| compound | symmetry | measured | functional | V/N [Å³ per atom] |
|---|---|---|---|---|
| monoclinic Nb6C5 | C2/m | volume = 12.00 Å³/atom (diffraction) | r2SCAN meta-GGA | 12.2 |